Computed values

We ran DFT (LDA) on gallium(II) sulfide (GaS) in R3m (-1.5% biaxial strain in the (0001) plane) and found that its calculated energy band gap is 1.44 eV. Measurements on GaS (3-layer polytype, R3m) find a band gap of 2.53 eV (nanostructure, optical).
When CsAuHgTe2 in Cmme is calculated with sX-LDA, the calculated E_g (direct) is 1.700 eV.
We ran DFT (r2SCAN) on LiYS2 in I41/amd (+0.8% biaxial strain in the (001) plane) and found that its total (electronic + ionic) dielectric constant is 22.2.
We ran DFT (r2SCAN) on FrKTiCl6 in F-43m and found that its calculated energy band gap is 2.52 eV.
When MnCo2Ge in Fm-3m (-4.5% biaxial strain in the (001) plane) is calculated with DFT (r2SCAN), the atomic volume is 11.1 Å³/atom.
When Si3Ge7 in R3m (+2% biaxial strain in the (0001) plane) is calculated with hybrid DFT (HSE06), the atomic volume is 22.8 Å³/atom.
When Y3Cu2Al in P4/mmm is calculated with DFT-PBEsol, the atomic volume is 21.0 Å³/atom.
We ran hybrid DFT (HSE06) on strontium titanate (SrTiO3) in Imma and found that its atomic volume is 11.8 Å³/atom. Measurements on SrTiO3 (Pm-3m) find a volume of 11.91 Å³/atom (diffraction).
We ran DFT-PBEsol on TaNbW2Mo8 in P-1 (+2.4% biaxial strain in the (100) plane) (remark: without LO-TO splitting) and found that its top zone-centre optical mode is 266 cm⁻¹.
We ran mBEEF on SrGaAlTe2S2 in Pnc2 and found that its atomic volume is 30.3 Å³/atom.
When Y2SbSe in R-3m is calculated with DFT (r2SCAN), the C13 is 52.26 GPa, the C33 is 110.5 GPa, the C44 is 60.78 GPa, the isotropic Poisson ratio (VRH) is 0.245, the v_L (polycrystal) is 4.708 km s⁻¹ and the shear sound speed (polycrystalline) is 2.736 km s⁻¹.
We ran TM on HfZr3O in Pm-3m and found that its atomic volume is 18.5 Å³/atom.
We ran DFT (r2SCAN) on EuCuSF in P4/nmm and found that its frequency of the lowest Γ-point optical mode (negative values denote imaginary frequencies) is 66.52 cm⁻¹.
We ran r2SCAN+rVV10 on Nb2RuNi in P4/mmm and found that its DOS within ~0.2 eV of E_F is 0.843 states/eV per atom and its average Fermi velocity is 5.160 10⁵ m/s.
We ran PBEsol+DMFT on PdNi2Al in P4/mmm and found that its maximum long-time d-shell magnetic moment in the paramagnetic phase is 0.225 μ_B, its largest instantaneous d-electron local moment is 1.008 μ_B and its QP mass enhancement is 1.851.
We ran r2SCAN+SOC on AgCu2Al in I-4m2 and found that its atomic volume is 13.6 Å³/atom.